Ba6BiB3S12 (P21/c): calculated and measured properties

Volume. Calculations give 25.91 Å³/atom with rVV10, 24.92 Å³/atom with PBE+D3, 26.04 Å³/atom with r2SCAN meta-GGA, 25.78 Å³/atom with r2SCAN-L, 26.06 Å³/atom with HSE06 hybrid DFT, 26.35 Å³/atom with DFT (PBE), 24.3 Å³/atom with HSE06+D3, 24.57 Å³/atom with DFT (PBEsol), 25.57 Å³/atom with optB88-vdW, 23.68 Å³/atom with DFT-LDA, 25.99 Å³/atom with r2SCANh, 25.22 Å³/atom with AM05, 27.94 Å³/atom with vdW-DF2 and 26.01 Å³/atom with PBE0. In the lab it is 25.68 Å³/atom (293 K, diffraction).